Computed values

As measured, Fe3Si (Fm-3m) has an ordered moment of 1.35 μB (DO3 ordered, for Fe, polarized neutron diffraction). According to PBEsol, gupeiite (Fe3Si) has a DOS within ~0.4 eV of E_F of 0.930 states/eV per atom, a degree of spin polarisation around E_F of 20.69 % and a largest on-site spin moment of 2.482 μB.